Computed values

Mo1 O6 Te1, 2D slab / HSEsol (remark: doubtful: this k-mesh is coarse for a metal) / electron affinity 8.1 eV
WSeTe [P63mc], +1% uniaxial strain along [11-20] / TASK / hole mass (harmonic mean over directions) 0.799 m_e
Cu1 F6 Fe1 K2 [P4/mmm] / AM05 / density of states within about 0.2 eV of the Fermi level 0.425 states/eV per atom / spin polarisation near the Fermi level -59.09 % / largest spin moment on one atom 3.903 μB
bulk Janus 3R-MoSSe / rVV10 / calculated band gap 0.6 eV [expt.: MoSSe (P3m1): band gap 1.96 eV (film, 1 layer, 13 K, scanning tunnelling spectroscopy)]
Pt1 W1 [P4/mmm], -3% [110] uniaxial strain / revPBE+SOC / calculated band gap 0.0 eV
As1 Ca3 Sb1 [Pmm2], +1% (001) biaxial strain / vdW-DF-cx / volume 36 Å³ per atom
TiS2 [P-3m1], +1.5% biaxial strain in the (0001) plane / PBE+D3(BJ) / strain normal to the (0001) plane -0.586 %
L12 NiAu3 [Pm-3m], +3% uniaxial strain along [110], other dimensions held / GGA-PBEsol (remark: doubtful) / density of states within about 0.2 eV of the Fermi level 0.666 states/eV per atom / mean Fermi velocity 4.635 10⁵ m/s
cubic inverse perovskite Ca3SiO / PET-MAD-S 1.6 (machine-learned potential) / lowest optical phonon at the zone centre (negative if imaginary) 131.7 cm⁻¹
Al1 As5 Ga2 In2 [Imm2], +3.6% (001) biaxial strain / GGA-PBEsol / energy relative to the unstrained cell 16.91 meV/atom / mean in-plane stress, positive in tension 2.915 GPa
Ga3 N4 Y1 [Pmmm] / PET-OMat-S (machine-learned potential) / volume 11 Å³ per atom
ZrBeSi [P63/mmc], +0.75% biaxial strain in the (10-10) plane / r²SCAN / energy relative to the unstrained cell 1.517 meV/atom / mean in-plane stress, positive in tension 2.303 GPa